Simulation summary

CO2 [P21/c] by GGA-PBEsol (remark: without LO-TO splitting) => highest zone-center phonon 1410 cm-1 [lab value: CO2 (alpha-CO2 (cubic), Pa-3): highest zone-centre phonon 2344 cm⁻¹ (film, 65 K, infrared transmission spectroscopy)]
C<sub>31</sub>H<sub>16</sub>Br<sub>2</sub>N<sub>9</sub> [P-1], under 3 GPa pressure by PET-OMAD-S+D3(BJ) (machine-learned potential) (remark: without LO-TO splitting) => highest zone-center phonon 3162 cm-1
NiPdSi [P4/nmm] by vdW-DF2 (remark: without LO-TO splitting) => highest zone-center phonon 376 cm-1
Zn<sub>2</sub>Cd<sub>2</sub>MgO<sub>5</sub> [I-4m2] by GGA-PBEsol (remark: without LO-TO splitting) => highest zone-center phonon 564 cm-1
Mn2Pb3Se3Te2 [R-3m] by PET-OMat-S (machine-learned potential) (remark: without LO-TO splitting) => highest zone-center phonon 152 cm-1
CaAuCd3 [I4mm] by GGA-PBEsol (remark: without LO-TO splitting) => highest zone-center phonon 161 cm-1
Al2PAs [P-3m1] by GFN1-xTB (tight binding) (remark: without LO-TO splitting) => highest zone-center phonon 280 cm-1
Ru<sub>5</sub>Ti<sub>3</sub> [P4/mmm] by PET-OMat-S (machine-learned potential) (remark: without LO-TO splitting) => highest zone-center phonon 330 cm-1
Ru<sub>7</sub>Si<sub>2</sub>O<sub>12</sub> [C2/c] by MACE-MPA-0 (machine-learned potential) (remark: doubtful: it relaxed to a cell whose proportions differ from the given one's by over 8%; without LO-TO splitting) => highest zone-center phonon 693 cm-1
Ni<sub>2</sub>Pd<sub>3</sub>CoFe<sub>2</sub> [R3m] by EAM (force field) (remark: without LO-TO splitting) => highest zone-center phonon 281 cm-1
L12 Al<sub>3</sub>U by SevenNet-0 (machine-learned potential) (remark: not the ground state; without LO-TO splitting) => highest zone-center phonon 235 cm-1
BiPt<sub>2</sub>BaSb [P2<sub>1</sub>/m] by PET-OMat-S (machine-learned potential) (remark: without LO-TO splitting) => highest zone-center phonon 162 cm-1